Simulation summary

| compound | symmetry | case | functional | remark | result | experiment |
|---|---|---|---|---|---|---|
| MgZrN2 | Pnma | (001) surface, 11.1 Å film | TM | - | CBM depth below vacuum 2.06 eV | - |
| As1 Ga5 In1 N5 | No. 8 | silicon-on-gallium substitution (site 2 of 5), 1 in 15 | PBEsol | - | substitution energy -0.04 eV | - |
| As1 Y1 Zr1 | No. 139 | (100) surface plane, 4.0 Å film | HISS | - | calculated VBM–CBM gap 0.00 eV | - |
| Au2 Mg4 Zn1 | No. 166 | neutral gold-on-magnesium antisite (11-fold site), 28-atom cell | PBEsol | - | density of states N(E) averaged over approximately EF ± 0.4 eV 0.314 states/eV per atom | - |
| ZrBi | P213 | neutral Zr interstitial, 32-atom cell | BEEF-vdW | - | density of states N(E) averaged over approximately EF ± 0.4 eV 0.609 states/eV per atom | - |
| Ag1 Cu1 Sb1 | No. 129 | (100) surface plane, 12.5 Å film | r2SCAN | - | density of states N(E) averaged over approximately EF ± 0.2 eV 0.333 states/eV per atom | - |
| Al1 Pt4 Sc2 Si1 | No. 38 | (010) surface plane, 7.1 Å film | r2SCAN | - | average nearest-neighbor distance ⟨dNN⟩ 2.520 Å; film thickness measured between the outermost atomic centers 5.852 Å; smallest interatomic separation 2.383 Å | - |
| As1 Ba2 Bi1 Cd1 | No. 36 | carbon-on-arsenic substitution, 1 in 6 | r2SCAN | - | lattice parameter along the a axis 4.651 Å; unit-cell parameter b 17.82 Å; cell length c 8.586 Å; ⟨dNN⟩ (dopant site, 2-fold coordination) 2.370 Å; volume change per atom -2.311 % | - |
| Al1 Au1 Ca1 | No. 62 | - | r2SCAN | - | lattice parameter along the a axis 7.294 Å; unit-cell parameter b 4.502 Å; cell length c 7.764 Å | a = 7.282, b = 4.503, c = 7.789 Å (X-ray diffraction, on the paper's own axes) |
| BaAg2GaGe | P4/nmm | (100) surface, 6.8 Å film | r²SCAN+SOC | doubtful: it includes the strain energy of another functional's geometry | surface energy 0.79 J/m² | - |
| Co1 Fe1 Ni4 | No. 25 | (110) surface plane, 6.0 Å film | HSE06 | - | calculated VBM–CBM gap 0.00 eV | - |
| Al3 As7 In4 | No. 44 | neutral aluminum-on-arsenic antisite (next to 1 Al and 3 In), 28-atom cell | HSE06 | - | calculated highest occupied to lowest unoccupied eigenvalue gap 0.000 eV | - |
| Se5 Sr4 Y1 | No. 87 | neutral strontium interstitial, 30-atom cell | SCAN | - | density of states N(E) averaged over approximately EF ± 0.4 eV 0.325 states/eV per atom | - |
| Ir2 O7 Sr2 | No. 227 | neutral iridium-site vacancy, 44-atom cell, from the pure elements | optB88-vdW | doubtful: it includes the strain energy of another functional's geometry | formation energy 5.43 eV | - |
| pyrite-type PdN2 | No. 205 | sulfur-on-nitrogen substitution, 1 in 32 | AM05 | - | calculated highest occupied to lowest unoccupied eigenvalue gap 0.000 eV | - |
| Mo1 Ta2 V3 | No. 166 | - | r²SCAN+SOC | - | E_form -0.18 eV atom⁻¹ | - |